Calculated properties

Calculations on lithium orthotantalate (C2/m, monoclinic) with r²SCAN yield a calculated band gap of 4.13 eV. Experiment gives Li3TaO4 (alloy, Fm-3m) a band gap of 4.65 eV. With HSE, we obtain for antimony oxybromide (Pcca, orthorhombic) a calculated band gap of 3.37 eV. Calculations on AgSCN (P63mc) with r²SCAN yield a net spin moment of 0.00 μ_B/atom. With HSE, we obtain for Bi2 Cs2 Pb1 Te5 (R-3m, rhombohedral) a calculated minimum vertical gap between the valence and conduction bands of 1.35 eV. With r²SCAN, we obtain for H1 O1 Sc1 (I4_1md, tetragonal) an atomic volume of 13.1 Å³/atom. Calculations on BiSbTe (P3m1) with r2SCAN+rVV10 yield a ρ of 7.59 g/cm3, a ΔE vs. competing phases of 8 meV/atom, a cohesive energy (E_coh) of 2.76 eV/atom and a total density of states (TDOS) at EF of 0.04 per eV per atom. Calculations on BiBr3 (P21/c) with r2SCAN+D4 yield a conduction-band density of states effective mass of 0.87 m_0, a minimum CB to CB+1 separation ΔE_min around the CBM of 0.42 eV, a smallest principal value of the conduction-band effective mass tensor of 0.44 m_0, an electron effective mass in the heaviest direction of 2.62 m_0, a splitting between the lowest and next conduction bands at the conduction band minimum of 0.54 eV and a DOS effective mass md* for holes of 5.17 m_0. Calculations on CsNaSe (P63/mmc) with r2SCAN+rVV10 yield a net spin moment of 0.00 μ_B/atom.